DFT results

| Formula | Symmetry | Theory | Volume [Å³ per atom] | experiment |
|---|---|---|---|---|
| AlB2-type TaB2 | P6/mmm | DFT-PBEsol | 9 | volume = 8.90 Å³/atom (diffraction) |
| B20 CoGe | - | DFT-r2SCAN | 12 | - |